RbFeO₆I (P312, #149), at 10 GPa | HSE06 | calculated VBM–CBM gap 3.27 eV
RbCl₂ (I4/mmm, #139), +3% biaxial strain in the (110) plane | r2SCAN+D3(BJ) | electron effective mass m* 1.51 m0
Zr₂GeP₃ (P-4m2, #115), on the lattice of Zr2GeAs3 | rSCAN | mean density of states in a window of roughly ±0.2 eV centred on EF 0.336 states/eV per atom
TaCo₂ (I4/mmm, #139) | PBEsol+SOC | mean density of states in a window of roughly ±0.2 eV centred on EF 1.790 states/eV per atom | largest on-site spin moment 1.062 Bohr magnetons | magnitude of the largest atomic orbital magnetic moment 0.087 Bohr magnetons
SrAuAl₂Ge (I4mm, #107), at 0.5 GPa | mBEEF | mean density of states in a window of roughly ±0.2 eV centred on EF 0.250 states/eV per atom
Cs₂TlAlCl₆ (Fm-3m, #225), -1.5% biaxial strain in the (111) plane | r2SCAN | harmonic mean of the directional hole effective masses 1.292 m0 | E_strained − E_unstrained 1.276 meV atom⁻¹ | mean in-plane stress σ∥ (positive = tensile) -0.368 GPa
Zr₆CoSe₂ (P-62m, #189) | r2SCAN | E_f -0.78 eV atom⁻¹
ordered AlP₀.₅As₀.₅ (R3m, #160) | G0W0+BSE | refractive index at 589 nm including excitonic effects 3.185
ordered Ti₂Te₂.₅S₀.₅ (C2/m, #12) | r2SCAN | average volume per atom 23.5 Å^3/atom
Mn2FeAl5 (Amm2) | PBEsol | theoretical density 4.720 g/cm³ | average nearest-neighbor distance 2.586 angstrom | a-axis length 5.320 angstrom | lattice parameter b 5.321 angstrom | lattice constant c 14.95 angstrom | mean Fe-site bond distance (CN = 12) 2.655 angstrom
NbNi₂Cu₃Al₂ (P3m1, #156) | HSE06 | calculated VBM–CBM gap 0.00 eV
bismuth nickelate (Imma, #74) | LDA+SOC | net spin moment 0.00 μB per atom
ordered SrPdGe₀.₅Si₀.₅ (P4mm, #99) | HSE06 (remark: doubtful: it includes the strain energy of another functional's geometry) | E_f -0.69 eV atom⁻¹
Hf₄NbN₄ (I4/m, #87) | PBEsol+DMFT | highest long-lived on-site d-electron moment in the paramagnetic (PM) phase 0.139 Bohr magnetons | largest instantaneous d-electron local moment 1.664 Bohr magnetons | quasiparticle mass renormalisation 1.050
NiPt₃ (P4/mmm, #123) | PBEsol (remark: not the ground state) | theoretical density 19.22 g/cm³ | average nearest-neighbor distance 2.620 angstrom | a-axis length 2.733 angstrom | lattice constant c 7.449 angstrom | mean Ni-site bond distance (CN = 12) 2.632 angstrom
ordered BaReRhAs₁.₅P₀.₅ (C2, #5), at 4.5 GPa | MACE-MPA-0 (machine-learned potential) | average volume per atom 20.9 Å^3/atom
TaWSi2 (R-3m) | PBEsol | average volume per atom 16.0 Å^3/atom
MgLuNi2P2 (P-3m1) | r2SCAN | mean density of states in a window of roughly ±0.2 eV centred on EF 0.362 states/eV per atom | Voigt–Reuss–Hill shear modulus 49.14 GPa | Hill-averaged Young's modulus 128.9 GPa | elastic stiffness constant C11 261.3 GPa | elastic stiffness constant C12 121.2 GPa | elastic stiffness constant C13 62.98 GPa
HfIr₅Al₄ (P4/mmm, #123), +2.25% uniaxial strain along [001] | HSE06 | mean density of states in a window of roughly ±0.2 eV centred on EF 0.120 states/eV per atom
InAlTe2 (I-42d) | LDA | harmonic mean of the directional hole effective masses 0.595 m0
C₂H₈MgN₂O₄S₂ (P2₁/c, #14) | HSE06+D3 | a-axis length 7.827 angstrom | lattice parameter b 9.011 angstrom | lattice constant c 7.287 angstrom | theoretical density 1.503 g/cm³ | average nearest-neighbor distance 1.142 angstrom | conventional unit-cell parameter β 114.0 deg [experiment: a = 7.869, c = 7.488 Å (diffraction, on the paper's own axes)]
CdAlAsTe (R3m, #160), on the lattice of CdAlSbTe | PBEsol | compression modulus 29 GPa
Hg₅Al₂ (I4/mmm, #139), at 2.5 GPa | HSE06 | mean density of states in a window of roughly ±0.2 eV centred on EF 0.311 states/eV per atom
ordered LaPd₂Ga₀.₅Al₁.₅ (P-4m2, #115) | PET-OMat-S (machine-learned potential) | elastic stiffness constant C44 22.19 GPa | Voigt-Reuss-Hill Poisson ratio ν_VRH 0.426 | polycrystalline longitudinal sound velocity 3.955 km/s | aggregate shear-wave velocity VS 1.421 km/s | elastic Debye temperature θD 177.1 K